Calculated properties

LiCuGa2Se4 (I-4), -0.75% axial strain in the [110] direction
functional: PBEsol
remark: doubtful
mean clamped-ion dielectric constant: 8.440
orientationally averaged refractive index in the long-wavelength limit: 2.905

Zr2N2Se (P6_3/mmc), at 4 gigapascals
functional: HISS
calculated electronic band gap: 1.56 eV

AgLi2AsS4 (I-42m)
functional: AM05
remark: doubtful: it includes the strain energy of another functional's geometry
heat of formation: -0.52 eV per atom

LaAuAl6 (P4/mmm)
functional: LDA
DOS within ~0.2 eV of EF: 0.291 states/eV per atom

MoSeTe (R3m), (0001) plane strained biaxially by +1.5%
functional: HSE06
calculated electronic band gap: 1.02 eV

Ti3Mo (Immm)
functional: PBEsol
V/N: 16.1 Å3/atom

PbGe4C (I-4m2), at 3 gigapascals
functional: HISS
calculated electronic band gap: 0.00 eV

Pb3ZrTi2O9 (P4mm)
functional: HISS
electron effective mass m*: 0.88 mₑ

antifluorite Na2Se (Fm-3m)
functional: LDA
V/N: 24.5 Å3/atom
experiment: volume 26.31 Å³/atom (diffraction)

CaPtGeH (P4/nmm)
functional: MACE-MPA-0 (machine-learned potential)
elastic tensor component C44: 45.03 GPa
Poisson's ratio νH in the Hill approximation: 0.280
vL (polycrystal): 3.711 km s⁻¹
polycrystalline transverse sound velocity: 2.051 km s⁻¹
Debye characteristic temperature from elastic data: 267.1 K

ZrMoSe3Te (P3m1), (0001) plane strained biaxially by -0.5%
functional: r2SCAN+rVV10
DOS within ~0.2 eV of EF: 0.354 states/eV per atom
strain energy per atom: 0.340 meV atom⁻¹
mean in-plane stress σ∥ (positive = tensile): -0.553 GPa

TiPtS3Se (P3m1), (0001) in-plane biaxial strain of +1.6%, no out-of-plane cell relaxation
functional: rVV10
DOS within ~0.2 eV of EF: 0.319 states/eV per atom
strain energy per atom: 5.530 meV atom⁻¹
mean in-plane stress σ∥ (positive = tensile): 2.662 GPa